Calculated properties

## Ag2HgGeTe3S (Cm), (20-1) surface
r2SCAN meta-GGA results
surface energy σ: 0.28 J m-2

## Pd$_{13}$Ge$_{2}$ (P$\bar{1}$), ($\bar{2}$11) surface plane
r2SCAN meta-GGA results
work function: 4.96 eV

## Fe$_{2}$Co$_{4}$GaSi (P4/mmm), (113) surface plane
r2SCAN meta-GGA results
surface energy σ: 2.56 J m-2

## Zr$_{5}$Si$_{2}$Sb$_{2}$ (Cmce)
r2SCAN meta-GGA results
elastic shear modulus: 32 GPa
modulus of elasticity: 87 GPa

## rock-salt quicklime (Fm$\bar{3}$m)
HSE06 hybrid DFT results
mean atomic volume: 13.8 A^3/atom
observed: volume = 13.91 Å³/atom (diffraction)

## KTbGeS$_{4}$ (P2$_{1}$)
HSE06 hybrid DFT results
highest Γ-point phonon frequency without LO–TO splitting (HSE06): 429 cm-1
HSE06-calculated scattering efficiency S of the strongest Raman band above 50 cm⁻¹: 465.1 10⁻⁹ per cm and steradian
total Raman scattering efficiency above 50 cm⁻¹ (HSE06, LO modes excluded): 1446.1 10⁻⁹ per cm and steradian
integrated intensity of the strongest Raman mode normalized to the total spectral area, calculated with HSE06: 32 %
dominant Raman peak frequency from the HSE06 hybrid functional: 382 cm-1

## orthorhombic bismuth metasilicate (Cmc2$_{1}$)
HSE06 hybrid DFT results
calculated smallest direct gap: 4.04 eV

## Ba5Nb3O13 (P63/m)
r2SCAN meta-GGA results
wavenumber of the softest optical phonon: 28 cm-1

## Ca$_{4}$ZnO$_{5}$ (I4/m)
r2SCAN meta-GGA results
mass density: 3.92 g/cm3
ΔE vs. competing phases: 65 meV atom⁻¹
E$_{coh}$: 5.24 eV atom⁻¹

## Ta$_{3}$Al (Cmcm)
r2SCAN, from the Fermi surface results
mean plasma energy ħω_p: 2.89 eV

## BaSnSi3O9 (P-6c2)
HSE06 hybrid DFT results
calculated E$_{gap}$: 5.80 eV

## Ti$_{4}$Cd$_{3}$ (I4/mmm)
G₀W₀@r2SCAN results
hot-electron lifetime at 2 eV (G0W0): 3.7 fs
hot-electron inelastic mean free path at 2 eV calculated with G0W0: 1.0 nm
hot-electron inelastic mean free path at 5 eV calculated with G0W0: 0.7 nm
hot-hole lifetime at 2 eV (G0W0): 3.7 fs
hole IMFP at 2 eV (G0W0): 1.4 nm

## Pd$_{3}$Te$_{2}$ (R32)
r2SCAN meta-GGA results
mean atomic volume: 21.5 A^3/atom

## D019 Fe$_{3}$Ga
phonons alone in PBEsol, with the spins held in order, at 300 K results
electron mean free path due to electron-phonon scattering at 300 K: 7.2 nm
ρ$_{ph}$(300 K): 38.08 μΩ-cm

## iron trialuminide (P4$_{2}$/mnm)
r2SCAN meta-GGA results
calculated E$_{gap}$: 0.28 eV

## Y2Pt2O7 (Fd-3m)
Meep, on r2SCAN with the gap of HSE06 results
wire grid polarizer contrast ratio at 365 nm: 0.6 dB
wire-grid polarizer transmittance at 365 nm: 96 %